Compound, Symmetry, Functional, Result, experimental value
orthorhombic CaGeO3 perovskite, -, r2SCAN+rVV10, polycrystalline shear modulus G 118 GPa; E_iso 297 GPa; effective isotropic Poisson ratio 0.258; C11 348 GPa; C12 130 GPa; C13 117 GPa, "shear modulus 109 GPa (perovskite, isotropic aggregate)"
jadarite NaLiHSiB3O8, -, vdW-DF3-opt2, polycrystalline shear modulus G 36.8 GPa; E_iso 91.3 GPa; effective isotropic Poisson ratio 0.242; C11 124 GPa; C12 31.0 GPa; C13 14.6 GPa, -
MnSiO3, P21/c, r²SCAN, polycrystalline shear modulus G 47.2 GPa; E_iso 121 GPa; effective isotropic Poisson ratio 0.284; C11 193 GPa; C12 87.5 GPa; C13 88.2 GPa, -
MnP-type NiSi, Pnma, r2SCAN+D3, polycrystalline shear modulus G 94.3 GPa; E_iso 242 GPa; effective isotropic Poisson ratio 0.283; C11 306 GPa; C12 182 GPa; C13 96.0 GPa, NiSi (Pnma): Young's modulus 132 GPa (average in polycrystalline thin film)
CeAl2, Fd-3m, revPBE+D3, polycrystalline shear modulus G 53.9 GPa; E_iso 132 GPa; effective isotropic Poisson ratio 0.224; C11 176 GPa; C12 31.7 GPa; C13 31.7 GPa, Poisson's ratio 0.168
CoCO3, R-3c, r2SCAN+rVV10, polycrystalline shear modulus G 62.8 GPa; E_iso 164 GPa; effective isotropic Poisson ratio 0.307; C11 275 GPa; C12 123 GPa; C13 90.8 GPa, -
Al1 F6 Li1 Sr1, P-31c, r2SCAN+D3, polycrystalline shear modulus G 32.4 GPa; E_iso 83.8 GPa; effective isotropic Poisson ratio 0.294; C11 109 GPa; C12 42.3 GPa; C13 50.5 GPa, "Young's modulus 109 GPa (trigonal, 300 K)"
C15 ZrCr2, Fd-3m, PBE+D3, polycrystalline shear modulus G 57.7 GPa; E_iso 157 GPa; effective isotropic Poisson ratio 0.363; C11 263 GPa; C12 156 GPa; C13 156 GPa, -
Eu1 Ge3 Ir1, I4mm, r2SCAN0, polycrystalline shear modulus G 49.4 GPa; E_iso 128 GPa; effective isotropic Poisson ratio 0.295; C11 182 GPa; C12 47.9 GPa; C13 74.1 GPa, -
chalcopyrite CuAlS2, I-42d, revPBE, polycrystalline shear modulus G 34.6 GPa; E_iso 89.8 GPa; effective isotropic Poisson ratio 0.297; C11 101 GPa; C12 56.9 GPa; C13 60.4 GPa, -
Cr3 Si1, Pm-3n, MS2, polycrystalline shear modulus G 167 GPa; E_iso 416 GPa; effective isotropic Poisson ratio 0.242; C11 541 GPa; C12 133 GPa; C13 133 GPa, "shear modulus 137 GPa, Young's modulus 351 GPa, Poisson's ratio 0.286, C11 415.5 GPa (single crystal, ultrasonic wave speeds), C12 98.7 GPa"
L12-ordered CoPt3, -, HSEsol, polycrystalline shear modulus G 99.5 GPa; E_iso 264 GPa; effective isotropic Poisson ratio 0.326; C11 343 GPa; C12 206 GPa; C13 206 GPa, "C11 297 GPa (L12 ordered (Cu3Au type), single crystal, 300 K, inelastic neutron scattering)"
Li2B4O7, I41cd, rVV10, polycrystalline shear modulus G 43.5 GPa; E_iso 96.4 GPa; effective isotropic Poisson ratio 0.109; C11 129 GPa; C12 -2.8 GPa; C13 25.0 GPa, "C11 128.4 GPa (single crystal, 298 K), C12 1.5 GPa (tetragonal), C13 32 GPa (single crystal, 298 K, plate resonance)"
chalcopyrite ZnGeP2, I-42d, rev-vdW-DF2, polycrystalline shear modulus G 49.2 GPa; E_iso 122 GPa; effective isotropic Poisson ratio 0.236; C11 122 GPa; C12 53.5 GPa; C13 54.8 GPa, -
rhombohedral Sb, R-3m, r2SCAN0, polycrystalline shear modulus G 24.7 GPa; E_iso 59.7 GPa; effective isotropic Poisson ratio 0.211; C11 104 GPa; C12 33.2 GPa; C13 21.0 GPa, "shear modulus 20 GPa (trigonal), Young's modulus 77.8 GPa, Poisson's ratio 0.33 (rhombohedral, polycrystal, derived from measured elastic moduli), C11 99 GPa (rhombohedral A7, single crystal), C12 32.2 GPa (α-As type), C13 29.2 GPa (single crystal, 295 K)"
cubic ZrW2O8, P213, PBE+U, polycrystalline shear modulus G 31.0 GPa; E_iso 83.5 GPa; effective isotropic Poisson ratio 0.348; C11 143 GPa; C12 66.0 GPa; C13 66.0 GPa, "C11 127.6 GPa (alpha, cubic, single crystal, 300 K, pulse-echo ultrasound), C12 75.5 GPa (0 K, resonant ultrasound)"
CaF2, Fm-3m, r²SCAN, polycrystalline shear modulus G 44.5 GPa; E_iso 115 GPa; effective isotropic Poisson ratio 0.287; C12 48.4 GPa; C13 48.4 GPa; C44 35.6 GPa, "shear modulus 42 GPa (cubic, 293 K, polycrystal average from single-crystal data), Young's modulus 108 GPa (cubic, polycrystal, 293 K), Poisson's ratio 0.28 (fluorite), C12 44.8 GPa (single crystal), C44 33.7 GPa (single crystal, 298 K, adiabatic)"
rock-salt PbSe, Fm-3m, B3LYP, polycrystalline shear modulus G 27.5 GPa; E_iso 68.6 GPa; effective isotropic Poisson ratio 0.246; C11 105 GPa; C12 14.7 GPa; C13 14.7 GPa, "shear modulus 25.3 GPa (rock salt, ultrasonic sound velocity), Young's modulus 65.2 GPa (300 K, ultrasonic pulse-echo), Poisson's ratio 0.29 (300 K, ultrasonic pulse-echo), C11 123.7 GPa (300 K), C12 19.8 GPa (rock salt, 195.8 K)"
cubic Sc2O3, Ia-3, optB86b-vdW, polycrystalline shear modulus G 81.8 GPa; E_iso 212 GPa; effective isotropic Poisson ratio 0.299; C11 274 GPa; C12 126 GPa; C13 126 GPa, "shear modulus 90.52 GPa (sonic resonance), Young's modulus 200 GPa (cubic), Poisson's ratio 0.288 (polycrystal, 99.8% dense, ultrasonic pulse-echo)"
Fe2SiO4 olivine, -, r2SCAN+rVV10, polycrystalline shear modulus G 49.1 GPa; E_iso 132 GPa; effective isotropic Poisson ratio 0.348; C11 168 GPa; C12 98.5 GPa; C13 114 GPa, "shear modulus 51 GPa (fayalite, 298 K, polycrystalline average), Young's modulus 141 GPa (296 K, from the bulk modulus and Poisson's ratio measured by Chung), Poisson's ratio 0.336 (300 K, isotropic aggregate average, from elastic constants)"
rock-salt CaSe, Fm-3m, AM05, polycrystalline shear modulus G 33.8 GPa; E_iso 82.8 GPa; effective isotropic Poisson ratio 0.223; C11 112 GPa; C12 18.8 GPa; C13 18.8 GPa, -
Hf2SnC MAX phase, -, OFR2, polycrystalline shear modulus G 91.4 GPa; E_iso 228 GPa; effective isotropic Poisson ratio 0.248; C11 257 GPa; C12 70.1 GPa; C13 112 GPa, Young's modulus 237 GPa
α-BeH2, -, SCAN, polycrystalline shear modulus G 26.2 GPa; E_iso 59.5 GPa; effective isotropic Poisson ratio 0.134; C11 50.1 GPa; C12 2.5 GPa; C13 2.9 GPa, -
Cs2 O12 Te1 W3, P63, rev-vdW-DF2, polycrystalline shear modulus G 31.7 GPa; E_iso 80.5 GPa; effective isotropic Poisson ratio 0.268; C11 159 GPa; C12 60.2 GPa; C13 30.6 GPa, -